Computed values

HISS run on Bi₂Se₂Te (Cm, no. 8) finished: calculated band gap = 0.9 eV [observed: Bi2Se2Te (alloy, R-3m): band gap 0.25 eV (ARPES at 10-80 K)]
r²SCAN+rVV10 run on SnO₂ (I4/m, no. 87), in the PbO₂ lattice finished: calculated band gap = 1.4 eV [observed: unstrained SnO2 (rutile, P42/mnm): band gap 3.8 eV (powder, UV-vis-NIR diffuse reflectance)]
SG4 run on In₃BP₄ (Amm2, no. 38) (remark: doubtful: the gap is so narrow that the bands may be crossed or inverted) finished: calculated band gap = 0.1 eV
DFT-r2SCAN run on NaC₂S₂ (C2/m, no. 12) finished: calculated band gap = 1.5 eV
DFT-HSE06 run on InGa3Al4As8 (R3m) finished: calculated band gap = 1.4 eV
WC run on Hf2GaN (P63/mmc), +1.5% uniaxial strain along [1-100] finished: calculated band gap = 0.0 eV
HSE06+D3 run on AgCN (R3m, no. 160) finished: calculated band gap = 4.7 eV
DFT (LDA) run on Ge₂SO₃ (Cm, no. 8) finished: calculated band gap = 0.8 eV
HISS run on YTi₂N₃ (P-3m1, no. 164), in the YHf₂N₃ lattice finished: calculated band gap = 0.0 eV
HISS run on Li₂MgSnS₄ (P2/m, no. 10) finished: calculated band gap = 2.0 eV
DFT-HSE06 run on IrAg2CuAl4 (P3m1), +0.8% uniaxial strain along [11-20] finished: calculated band gap = 0.0 eV
DSH+SOC run on Ga₃Al₃TeSe₂S₃ (P31m, no. 157), +2% (0001) biaxial strain, out-of-plane dimension fixed finished: calculated band gap = 2.4 eV
DD-r²SCANH run on TlPF₆ (R-3m, no. 166), (0001) biaxial strain, ε = -0.8% finished: calculated band gap = 9.7 eV
HSE06+D3(BJ) run on LaIBr2 (Cmc21), +2% uniaxial strain along [100], other dimensions held finished: calculated band gap = 3.5 eV
CAM-B3LYP run on Sr₂PdO₄ (Cmmm, no. 65) finished: calculated band gap = 5.5 eV
DFT-HSE06 run on Ga₄P₂BiSb (P-4m2, no. 115) finished: calculated band gap = 0.3 eV
DFT-HSE06 run on Li2AcBSe3S (Cm) finished: calculated band gap = 2.3 eV
DFT-HSE06 run on La₂Ni₃Sn (P-6m2, no. 187) finished: calculated band gap = 0.0 eV
DD-RSH-CAM run on Na₂LiWO₃F₃ (R3, no. 146) finished: calculated band gap = 9.0 eV
DFT-HSE06 run on Pd₂InHf (Cmmm, no. 65) finished: calculated band gap = 0.0 eV [observed: Pd2InHf (Heusler, Fm-3m): band gap 0 eV (a metal, no gap)]
r²SCAN+D3(BJ) run on SiBr₃ (R-3, no. 148) finished: calculated band gap = 4.6 eV
DFT-HSE06 run on NaCdPSe₄ (I-4, no. 82), in the NaCdPS₄ lattice finished: calculated band gap = 2.8 eV
LDA (VWN) run on Al₃PO₇ (R3m, no. 160) finished: calculated band gap = 5.4 eV
DFT-PBEsol run on CoNiCu (P4mm, no. 99) finished: calculated band gap = 0.0 eV
DFT-PBEsol run on 2H-Si, +1% strain applied along the [0001] axis finished: calculated band gap = 0.3 eV [observed: unstrained Si (4H, P63/mmc): optical gap 1.2 eV (single crystal)]
DFT-HSE06 run on Ba₂SrAs₂ (P-3m1, no. 164) finished: calculated band gap = 1.0 eV
DFT-HSE06 run on Al₄Pt₂GaGe (P-6m2, no. 187) finished: calculated band gap = 0.0 eV
rVV10 run on S (Cmme, no. 67), under 4 GPa pressure finished: calculated band gap = 0.4 eV [observed: S (native sulfur, Fddd) at ambient pressure: band gap 2.6 eV (approximate)]
DFT-HSE06 run on tetragonal YOF (P4/nmm) finished: calculated band gap = 6.7 eV [observed: YOF (R-3m): band gap 7.2 eV (powder)]
DFT-r2SCAN run on RbNaLi2Se2 (P4mm), on the lattice of RbNaLi2S2 finished: calculated band gap = 2.7 eV
GFN1-xTB (tight binding) run on BeAg₂I₄ (I-42m, no. 121) finished: calculated band gap = 3.5 eV
DFT-r2SCAN run on Ta₃NbCo₄Ge₄ (P-43m, no. 215) finished: calculated band gap = 1.4 eV